First-principles data

At the LAK level, rock-salt TiN (Fm-3m) shows a cell volume per atom of 9.8 Å3/atom. When TiN (Fm-3m) is measured, the volume is 9.49 Å³/atom (diffraction). At the DFT-PBE level, hexagonal Hf1 N6 Zr5 (P6̄m2, no. 187) shows an electronic density of states near the Fermi level (within about 0.4 eV) of 0.275 states/eV per atom. According to rVV10, hexagonal Se2 Ti1 (P6₃/mmc, no. 194) (remark: without LO-TO splitting) has a highest-frequency Γ mode without LO–TO splitting of 291 cm^-1. According to SevenNet-l3i5 (machine-learned potential), InGa4AlSb6 (P3m1) has a ΔH_f of -0.12 eV/atom. At the PBE0 level, orthorhombic K1 La1 O6 Ti2 (Pmm2, no. 25) shows a theoretical direct gap E_g,dir of 4.300 eV. At the PBE+U level, monoclinic Li2 O8 V3 W1 (C2/c, no. 15) shows a unit-cell parameter a of 10.62 angstrom, a b lattice parameter of 6.017 angstrom, a unit cell dimension c of 10.54 angstrom and a ∠(a, c) of the conventional cell of 109.5 deg. According to DFT-PBE, hcp Au (P6₃/mmc, no. 194) ((112̄0) plane strained biaxially by -1.6%) has an ε_zz (z normal to the (112̄0) plane) of 2.603 %. At the PBEsol+D3(BJ)-ATM level, rock-salt MgS (Fm3̄m, no. 225) (external pressure of 10 GPa) shows a static dielectric constant of 10.7. Measurements on MgS (rock salt, Fm-3m) at ambient pressure find a static permittivity of 11. At the PET-OMAD-S (machine-learned potential) level, trigonal Ge3 Pb1 (P3m1, no. 156) shows a bulk modulus K of 46 GPa. According to PET-OMat-S (machine-learned potential), TiAgTeSe (R3m) (at 8 GPa) has a cell volume per atom of 20.1 Å3/atom. According to RPBE, rhombohedral ordered CdSe₀.₅Te₀.₅ (R3m, no. 160) has a theoretical band gap of 0.28 eV. According to DFT-PBEsol, orthorhombic Al1 Ga2 N3 (Immm, no. 71) (-1% [001] uniaxial strain) has a theoretical direct gap E_g,dir of 1.534 eV. In the lab, Al1 Ga2 N3 (alloy, P63mc) shows a band gap of 4.09 eV (film, photoluminescence peak). At the AM05 level, orthorhombic As1 B1 In1 Sb1 (Pmm2, no. 25) shows a ΔH_f of 0.28 eV/atom. At the r2SCAN+rVV10 level, hexagonal S2 Te2 W1 Zr1 (P6̄m2, no. 187) shows a bulk modulus K of 42 GPa. According to MACE-MPA-0 (machine-learned potential), rhombohedral ordered Ga₀.₅Al₀.₅ (R3̄m, no. 166) ((101̄0) plane strained biaxially by +1.5%) has a strain energy per atom of 1.854 meV atom⁻¹ and an average in-plane stress (tensile positive) of 1.116 GPa. According to DFT-HSE06, orthorhombic Nb1 O4 Sc1 (Cmmm, no. 65) has a theoretical band gap of 3.48 eV. Experiment gives Nb1 O4 Sc1 (monoclinic wolframite-type, P2/c) a band gap of 4.8 eV (powder, UV-vis diffuse reflectance). According to DFT-r2SCAN, triclinic N2 Nb1 Zr1 (P1̄, no. 2) has an electronic density of states near the Fermi level (within about 0.4 eV) of 0.346 states/eV per atom and an energy relative to the Pmma ordering of -22.03 meV atom⁻¹. According to DFT (LDA), trigonal Ag2 Al1 Co1 (P3m1, no. 156) (ferromagnetic) has an electronic density of states near the Fermi level (within about 0.4 eV) of 0.728 states/eV per atom, a spin polarization ratio near the Fermi energy of -39.27 % and a largest local magnetic moment (spin contribution) of 1.069 μB. At the MACE-MPA-0 (machine-learned potential) level, B2 TiRu (Pm3̄m, no. 221) ((111) plane strained biaxially by +3.6%) shows a lowest ω_opt(Γ) (< 0 if imaginary) of 176.0 cm^-1. At the AM05 level, α-Hg₂MoO₄ (remark: doubtful: it includes the strain energy of another functional's geometry) shows a ΔH_f of -1.24 eV/atom. At the DFT (LDA) level, monoclinic Al1 B2 N2 P1 (Cm, no. 8) shows a bulk modulus K of 90 GPa. According to DFT-PBEsol, orthorhombic Ca1 Mn1 O6 Sr1 V1 (Pmmm, no. 47) (remark: doubtful) has a cell volume per atom of 10.7 Å3/atom. According to SevenNet-l3i5 (machine-learned potential), Pb6SSe5 (P2/m) has a cell volume per atom of 29.6 Å3/atom. According to PBE+rVV10L+U, orthorhombic Ag1 F4 Fe1 (Cmmm, no. 65) (-1.5% [100] uniaxial strain) has a largest local magnetic moment (spin contribution) of 4.432 μB. At the DFT-PBEsol level, tetragonal Ta2 Zr1 (I4/mmm, no. 139) (-3% [001] uniaxial strain) shows a unit-cell parameter a of 3.385 angstrom, a unit cell dimension c of 9.948 angstrom, a density of 13.20 g/cm³, an average nearest-neighbor distance ⟨d_NN⟩ of 2.842 angstrom, a smallest first-neighbour distance of tantalum of 2.768 angstrom and a maximum distance from Ta to its first-shell neighbors of 3.385 angstrom. According to r2SCAN+D3(BJ), CeOSe (F-43m) has a direction-averaged hole mass m_h (harmonic mean) of 1.218 m₀, an elastic modulus C11 of 156.7 GPa, an elastic modulus C12 of 65.42 GPa and an elastic modulus C44 of -628.3 GPa. According to PET-OMat-S (machine-learned potential), tetragonal Al2 Fe1 La3 O9 (P4/mmm, no. 123) (-1% [001] uniaxial strain) has a strain energy per atom of 0.949 meV atom⁻¹ and a uniaxial stress σ (positive in tension) of -2.656 GPa. According to MACE-MPA-0 (machine-learned potential), trigonal C3 Ta1 Zr2 (P3̄m1, no. 164) has a cell volume per atom of 12.4 Å3/atom. At the DFT-PBE level, monoclinic ordered Ge₀.₅Si₁.₅C₃ (Cm, no. 8) (+2% (001) biaxial strain, out-of-plane dimension fixed) shows an average nearest-neighbor distance ⟨d_NN⟩ of 1.740 angstrom, a smallest first-neighbour distance of germanium of 2.274 angstrom and a maximum distance from Ge to its first-shell neighbors of 2.450 angstrom. According to rVV10, orthorhombic ordered W₀.₂₅Mo₀.₇₅SeTe (Imm2, no. 44) ((010) plane strained biaxially by +2.25%) has an effective mass of electrons of 0.66 m₀. According to DFT-PBEsol, FeAs (P63/mmc) (started as P63/mmc) has an electronic density of states near the Fermi level (within about 0.2 eV) of 0.888 states/eV per atom, a mean Fermi speed of 3.381 10⁵ m/s, a spin polarization ratio near the Fermi energy of -33.54 % and a largest local magnetic moment (spin contribution) of 0.918 μB. When FeAs (MnP type, Pnma) is measured, the ordered moment is 0.5 μB (for Fe, double-helical magnetic order). According to vdW-DF, monoclinic ordered IrPtGe₀.₅Si₁.₅ (Pm, no. 6) (+3% [100] uniaxial strain) has an electronic density of states near the Fermi level (within about 0.2 eV) of 0.209 states/eV per atom.